First-principles data

* ZrSn2PtSe8, two-dimensional (2D) nanosheet, ε_biax = +1.5% in plane: PBE0@PBE calculated Eg^dir 1.607 eV
* HfTaSe4, two-dimensional (2D) nanosheet, ε_biax = -2% in plane: DFT (LDA) vacuum work function 5.11 eV
* ordered AlP0.5As0.5 (space group P-4m2, No. 115), shear strain of +5.4% between the [100] and [001] directions: PBE0 calculated Eg^dir 2.661 eV
* Pb2TiSnO6 (space group Pmm2, No. 25): DFT (PBEsol) calculated band-gap energy 2.14 eV
* MgZn5O6 (space group Cm, No. 8): WC hole effective mass (harmonic mean over directions) 0.588 mₑ
* boron nitride (space group P-6m2, No. 187): DFT (r2SCAN) (remark: doubtful: it includes the strain energy of another functional's geometry) formation energy per atom 1.41 eV atom⁻¹; vs experiment: BN (hexagonal, P63/mmc): formation enthalpy -254.4 kJ/mol (298 K)
* Cd2HgS3 (space group P3m1, No. 156), (0001)-plane biaxial strain: +1%: DFT (r2SCAN) calculated Eg^dir 0.529 eV
* HfMoO4F2 (space group Pmmm, No. 47): RPBE formation energy per atom -2.55 eV atom⁻¹
* Cs3IBr2 (space group P-6m2): PBEsol+D3(BJ) conduction-band effective mass 0.36 mₑ
* SrAg2BiP (space group I4mm, No. 107), constrained to the SrPd2BiP lattice: DFT (LDA) calculated band-gap energy 0.00 eV
* GaAl3O6 (space group R-3), +2% uniaxial strain along [11-20]: DFT (PBEsol) conduction-band effective mass 0.34 mₑ
* Fe4Co5Pt (space group Cmmm): DFT (PBEsol) near-Fermi-level density of states (DOS, window half-width ≈ 0.2 eV) 0.950 states/eV per atom, spin polarization ratio near the Fermi energy -63.03 %, largest local magnetic moment (spin contribution) 2.595 μB
* gallium (space group Fm-3m, No. 225): DFT (PBE) mean atomic volume 18.9 Å³/atom; vs experiment: Ga (Cmcm): volume 18.63 Å³/atom (220 K, diffraction)
* AgCrS2 (space group R3m), -3% biaxial strain in the (0001) plane: DFT (PBEsol) mean atomic volume 16.8 Å³/atom; vs experiment: unstrained AgCrS2 (R3m): volume 18.11 Å³/atom (diffraction)
* ordered Hf0.5Zr0.5O2 (space group P-4m2, No. 115), [110] axis strained uniaxially by -1.6%: DFT (PBEsol) mean atomic volume 10.8 Å³/atom
* In2GaAlSb4 (space group P3m1, No. 156): DFT (PBE) mean atomic volume 33.2 Å³/atom